Y2VTe5 (space group P-1) | r2SCAN+rVV10 | average volume per atom 31.7 Å3/atom
Mn3Fe9O16 (space group Cm) | r2SCAN+U | formation energy per atom -1.78 eV per atom
MoSeF7 (space group P1) | r2SCAN+U+rVV10 | net magnetic moment μ 0.00 μB per atom
m-Ni4B3 | DFT (r2SCAN) | net magnetic moment μ 0.00 μB per atom
CuMn2InO4 (space group P-3m1) | r2SCAN+U | theoretical density 5.41 g/cm³ | signed distance to the hull of all other phases (positive above) 53 meV/atom
Hg5GaP2O (space group P2_1/c) | r2SCAN+rVV10 | theoretical density 9.94 g/cm³ | signed distance to the hull of all other phases (positive above) 104 meV/atom | cohesive energy of the solid 2.23 eV per atom | density of states at the Fermi energy 0.12 per eV per atom
ScAl(OH)2F4 (space group Imma) | hybrid DFT (HSE06) | average volume per atom 14.0 Å3/atom
K2HgSn (space group P63/mmc) | r2SCANh | average volume per atom 35.5 Å3/atom
Hf3PtC2 (space group C2/m) | DFT (r2SCAN) | rigidity modulus 91 GPa | elastic modulus 238 GPa
eta-Nb3Fe3N | DFT (r2SCAN) | net magnetic moment μ 1.00 μB per atom
Li2CoSn5 (space group I-42d), double counting: fixed, bands: pbesol, kelvin: 600 | PBEsol+DMFT at 600 K with a fixed double counting, paramagnetic | charge gap of the paramagnetic DMFT solution 0.0 eV | DMFT mass enhancement 1/Z 4.31 | DMFT electronic specific heat coefficient per formula unit 56.0 mJ/(mol K²) | largest dynamically screened local magnetic moment along a single axis in the paramagnetic phase (DMFT) 1.02 Bohr magnetons | largest single-axis instantaneous local moment from dynamical mean-field theory 1.50 Bohr magnetons
Na4AlNH4 (space group Cmc2_1) | r2SCAN+rVV10 | net magnetic moment μ 0.00 μB per atom
KHgAs (space group P6_3/mmc) | hybrid DFT (HSE06) | computed band-gap energy 0.00 eV [lab value: band gap 0.14 eV (single crystal, thermal activation fit of resistivity)]
SrCl2 (space group P4_2/mnm) | DFT (r2SCAN) | computed band-gap energy 5.96 eV [lab value: SrCl2 (Fm-3m): band gap 7.5 eV (Cl K and L2)]
Tl6Se2S (space group P-3) | HSE06+D3 | net magnetic moment μ 0.00 μB per atom
Nb2VO3 (space group P4/mmm), double counting: following, bands: pbesol, kelvin: 600 | PBEsol+DMFT at 600 K, paramagnetic | charge gap of the paramagnetic DMFT solution 0.0 eV | largest dynamically screened local magnetic moment along a single axis in the paramagnetic phase (DMFT) 1.58 Bohr magnetons | largest single-axis instantaneous local moment from dynamical mean-field theory 2.18 Bohr magnetons
FeBe2 (space group Fd-3m) | DFT (r2SCAN) | formation energy per atom -0.23 eV per atom
Zn3HfPN5 (space group P2_1) | r2SCAN+rVV10 | computed lowest direct bandgap 3.24 eV
TaNb2Se5 (space group C2/m) | r2SCAN+rVV10 | theoretical density 7.33 g/cm³ | signed distance to the hull of all other phases (positive above) 109 meV/atom | cohesive energy of the solid 5.32 eV per atom | density of states at the Fermi energy 0.48 per eV per atom
Cu2FeGaTe4 (space group I-42m) | r2SCAN+rVV10 | theoretical density 5.98 g/cm³ | signed distance to the hull of all other phases (positive above) 60 meV/atom | cohesive energy of the solid 3.45 eV per atom | density of states at the Fermi energy 0.00 per eV per atom
Ag2CdSiTe2Se2 (space group C2) | r2SCAN+rVV10 | formation energy per atom -0.29 eV per atom
SrIr2O5 (space group Pm) | DFT (r2SCAN) | formation energy per atom -1.42 eV per atom
ScW (space group P4/mmm) | DFT (r2SCAN) | net magnetic moment μ 0.00 μB per atom
CsCoO2 (space group I-42d) | r2SCAN+U | formation energy per atom -1.38 eV per atom